Lu<sub>2</sub>AsBi in R-3m, -1.2% equibiaxial strain in (0001) / r2SCAN (remark: without LO-TO splitting) / highest phonon wavenumber at q = 0 (without LO–TO splitting) 173 cm^-1
HBr phase III in Cmc2<sub>1</sub>, at 1.5 GPa / PET-MAD-S 1.6+D3(BJ) (machine-learned potential) (remark: without LO-TO splitting) / highest phonon wavenumber at q = 0 (without LO–TO splitting) 2248 cm^-1
Cu<sub>2</sub>AlBSe<sub>4</sub> in I-4 / PET-OMAD-S (machine-learned potential) (remark: without LO-TO splitting) / highest phonon wavenumber at q = 0 (without LO–TO splitting) 541 cm^-1
VRu in P4/mmm / LDA (remark: without LO-TO splitting) / highest phonon wavenumber at q = 0 (without LO–TO splitting) 75 cm^-1
Cu2HgBrCl2I in P1, -0.8% biaxial strain in the (001) plane / r2SCAN (remark: without LO-TO splitting) / highest phonon wavenumber at q = 0 (without LO–TO splitting) 238 cm^-1
InNbO<sub>4</sub> in P2/c, +1.5% shear, axes [100] and [010] / r2SCAN (remark: without LO-TO splitting) / highest phonon wavenumber at q = 0 (without LO–TO splitting) 808 cm^-1 [lab value: unstrained InNbO4 (P2/c): highest zone-centre phonon 817 cm⁻¹ (powder, Raman spectroscopy)]
YPt<sub>2</sub>Zn in I4/mmm / PBEsol (remark: without LO-TO splitting) / highest phonon wavenumber at q = 0 (without LO–TO splitting) 220 cm^-1
Mo2SiGe in P2/m / PET-OMAD-S (machine-learned potential) (remark: without LO-TO splitting) / highest phonon wavenumber at q = 0 (without LO–TO splitting) 385 cm^-1